DFT results

Q: What does DFT-LDA give for germanium in #139?
A: The calculated band gap is 0.00 eV.

Task: estimate the GGA-PBEsol result for In substituting for Al (next to 6 Al, 3 Co, 2 Ni and 3 Rh) in RhCoNiAl3 in P3m1 (16.7% In).
Answer: a 4.138 angstrom, c lattice constant 5.159 angstrom, average distance from the impurity site to the 14 nearest atoms 2.789 angstrom and ΔV_atom/V_atom 4.967 %

Q: What does GGA-PBEsol give for FeGe3 in #2?
A: The formation energy is -0.06 eV per atom.

Q: What does r2SCAN meta-GGA give for Rh4LaGe2 in #136?
A: The a is 7.793 angstrom and the c lattice constant is 3.873 angstrom.

Q: What does r2SCAN meta-GGA give for Ag2SrSeTe in #156?
A: The electron effective mass m* is 0.14 mₑ.

Q: What does DFT-LDA give for AgUCsSe3(110) surface in #63 (12.1 Å thick film)?
A: The WF is 3.95 eV.

Experiment gives AgVO3 (orthorhombic) a density of 5200 kg/m³.
Task: estimate the r2SCAN meta-GGA result for silver vanadium trioxide in #204.
Answer: density ρ 6.623 g cm⁻³, mean nearest-neighbour (NN) spacing 1.993 angstrom, a 7.458 angstrom and mean nearest-neighbour (NN) distance of silver for a coordination number of 4 2.363 angstrom

Q: What does r2SCAN meta-GGA give for a neutral cobalt vacancy defect in Al3NiCoIr in #38 (simulation box of 24 atoms)?
A: The average outward displacement of the defect's nearest neighbors is -0.054 angstrom and the greatest distance moved by any host atom is 0.074 angstrom.

Task: estimate the r2SCAN meta-GGA result for the (010) surface of MgRuGa2 in P21/c (7.4 Å film).
Answer: mean density of states in a window of roughly ±0.2 eV centred on EF 0.430 states/eV per atom

Task: estimate the r2SCAN+rVV10 result for Bi substituting for Ta in TaWSSe3 in P-6m2 (1 in 6).
Answer: a 3.393 angstrom, c lattice constant 25.73 angstrom, average distance from the impurity site to the 6 nearest atoms 2.794 angstrom and ΔV_atom/V_atom 2.967 %

As measured, NiWO4 (P2/c) has an ordered moment of 2.25 μB (single crystal, for Ni, single-crystal neutron diffraction).
Q: What does r2SCAN meta-GGA give for NiWO4 in P2/c?
A: The maximum local spin moment is 1.671 Bohr magnetons.

Q: What does GGA-PBEsol give for Pt substituting for Cu in L12 AuCu3 in Pm-3m (1 in 24)?
A: The ΔE_sub is -0.22 eV.

Q: What does HSE06 hybrid DFT give for a neutral gallium antisite on the iridium site (site 1 of 3) in Al4GaIr5 in #123 (simulation box of 40 atoms)?
A: The mean density of states in a window of roughly ±0.4 eV centred on EF is 0.235 states/eV per atom.

Task: estimate the PBEsol+DMFT result for wolframite-type scandium orthoniobate in #13.
Answer: largest persistent d-electron local moment in the paramagnet 0.000 Bohr magnetons and max. d-shell μ_inst 1.351 Bohr magnetons

Task: estimate the r2SCAN meta-GGA result for Sr2Ag2AsSb in Amm2.
Answer: a 8.542 angstrom, unit-cell parameter b 4.667 angstrom, c lattice constant 8.081 angstrom, density ρ 6.058 g cm⁻³, mean nearest-neighbour (NN) spacing 2.926 angstrom and mean nearest-neighbour (NN) distance of strontium for a coordination number of 12 3.438 angstrom

Q: What does HSE06 hybrid DFT give for Ga3AlMn4Ir4Fe4 in #215 (remark: doubtful)?
A: The FeIrMnGa–FeIrMnAl mixing energy (F-43m endmembers as reference) is -9.533 meV atom⁻¹.

Q: What does SCAN+rVV10 give for a sheet of Sb2Te3 in P-3m1 (1 layer)?
A: The electron affinity is 4.32 eV.

Q: What does r2SCAN meta-GGA give for a nickel-for-copper substitution (site 2 of 3) in CuAg in #166 (Ni doping level: 6.67%)?
A: The mean density of states in a window of roughly ±0.4 eV centred on EF is 0.306 states/eV per atom.

Q: What does r2SCAN-L give for Al21Pt8 in #88?
A: The mean density of states in a window of roughly ±0.4 eV centred on EF is 0.207 states/eV per atom.

Q: What does SG4 give for B2 WMo?
A: The bulk modulus B is 304 GPa.

Q: What does HSE06 hybrid DFT give for YPo(001) surface in #225 (6.2 Å thick film) (remark: doubtful: it includes the strain energy of another functional's geometry)?
A: The surface energy γ is 0.11 J/m².

Q: What does r2SCAN meta-GGA give for a silicon-for-indium substitution in InBiAg2S4 in #31 (1 in every 4 substituted)?
A: The a is 8.884 angstrom, the unit-cell parameter b is 6.871 angstrom, the c lattice constant is 6.626 angstrom, the average distance from the impurity site to the 4 nearest atoms is 2.135 angstrom and the ΔV_atom/V_atom is -1.847 %.

Task: estimate the HSE06 hybrid DFT result for a 2D sheet of Zr2HfSe3Te3.
Answer: mean density of states in a window of roughly ±0.4 eV centred on EF 0.092 states/eV per atom

Task: estimate the r2SCAN+rVV10 result for Mg4ZnGa in P4/mmm.
Answer: volume per atom 19.4 Å³ per atom

Q: What does BEEF-vdW give for V2WO6(001) surface in #136 (4.3 Å thick film)?
A: The mean density of states in a window of roughly ±0.2 eV centred on EF is 0.406 states/eV per atom, the spin polarization near EF is 67.13 % and the maximum local spin moment is 1.640 Bohr magnetons.

Q: What does HSE06 hybrid DFT give for cadmium(II) selenide(100) surface in #136 (11.1 Å thick film)?
A: The mean nearest-neighbour (NN) spacing is 2.599 angstrom, the slab thickness between the outermost nuclei is 8.774 angstrom and the shortest interatomic contact is 2.541 angstrom.

Task: estimate the HSE06 hybrid DFT result for a neutral Bi vacancy (site 1 of 3) in La2RhBi4 in P-4m2 (28-atom cell, from the pure elements) (remark: doubtful: it includes the strain energy of another functional's geometry).
Answer: defect formation energy 1.05 eV

Task: estimate the GGA-PBEsol result for Rb2TeO2F4(110) surface in #12 (20.7 Å thick film).
Answer: calculated smallest direct gap 3.051 eV

Q: What does HSE12s give for the (11-20) surface of ZrNbRuC in P-6m2 (4.7 Å film)?
A: The calculated band gap is 0.00 eV.

Q: What does OFR2 give for In4Sb4SeS3 in #8?
A: The calculated band gap is 0.95 eV.

Q: What does rMS-RPBEl give for the (110) surface of TaRhCuGa in F-43m (10.8 Å film) (remark: doubtful: it includes the strain energy of another functional's geometry)?
A: The surface energy γ is 1.90 J/m².

Q: What does HISS give for W2STe3 in #164?
A: The calculated widest DOS gap near the Fermi level EF is 0.484 eV and the calculated energy gap between occupied and unoccupied states is 0.484 eV.